Computed values

We ran r²SCAN on Ga2In2N3As (Cm) and found that its mass per unit volume is 6.312 g/cm^3, its ⟨dNN⟩ is 2.095 Å, its lattice constant a is 13.18 Å, its b-axis lattice constant is 3.452 Å, its c lattice constant is 6.307 Å and its β angle of the conventional unit cell is 116.9 deg.
When Ba5In (P4/mmm) ((100)-plane biaxial strain: -2.4%) is calculated with r²SCAN, the c lattice constant is 17.78 Å, the mass per unit volume is 4.022 g/cm^3, the ⟨dNN⟩ is 3.938 Å, the shortest Ba–neighbor distance in the first coordination shell is 3.634 Å, the d_max from Ba to its first coordination shell is 4.672 Å and the (100) out-of-plane strain is 0.947 %.
We ran HSE06 on Mg4SnS3Se2 (Imm2) and found that its ΔHf is -1.2 eV per atom.
When GaAl5P6 (P-4m2) (at 4 GPa) is calculated with HSE06, the calculated direct band gap is 2.204 eV.
When ordered GaSb0.75P0.25 (P-43m) is calculated with HISS, the calculated direct band gap is 1.227 eV.
When Ba2ZrTiN4 (P4mm) is calculated with HSE06, the calculated direct band gap is 1.953 eV.
We ran GGA-PBEsol on Cu4SiGeS6 (Cm) (fixed Cu4SiGeSe6 cell) and found that its wavenumber of the lowest-lying optical phonon at the Brillouin zone centre (negative if imaginary) is 22.17 cm⁻¹.
We ran HSE06 on WPtAg (P4/nmm) (+2.4% biaxial strain in the (001) plane) (remark: without LO-TO splitting) and found that its top zone-centre optical mode is 218 cm⁻¹.
We ran PET-OMAD-S (machine-learned potential) on TiCu2Sb (P4/mmm) and found that its ΔHf is -0.2 eV per atom.
When NaSe (P-62m) is calculated with HSE06, the calculated energy gap is 0.0 eV.
When MgZn5S3Se3 (P3m1) is calculated with CAM-B3LYP, the mean atomic volume is 22 Å³ per atom.
When orthorhombic AgCNS (Pnnm) ((001)-plane biaxial strain: -1%) is calculated with GGA-PBEsol (remark: without LO-TO splitting), the top zone-centre optical mode is 2143 cm⁻¹. As measured, unstrained AgCNS (C2/c) has a highest zone-centre phonon of 2150 cm⁻¹ (powder, Raman).
When Ca2InGaP2 (P4mm) (under 3 GPa) is calculated with r²SCAN, the lattice constant a is 4.010 Å, the c lattice constant is 8.629 Å, the mass per unit volume is 3.909 g/cm^3, the ⟨dNN⟩ is 2.505 Å and the d_avg (P site to first-shell neighbours) is 2.694 Å.
We ran GGA-PBEsol on ordered GaP0.8Sb0.2 (R3m) (under 6 GPa) (remark: without LO-TO splitting) and found that its top zone-centre optical mode is 399 cm⁻¹.
When CuZn3Te4 (P-43m) is calculated with GGA-PBEsol, the mean atomic volume is 27 Å³ per atom.
We ran HISS on BaSrCu (I4mm) and found that its calculated energy gap is 0.0 eV.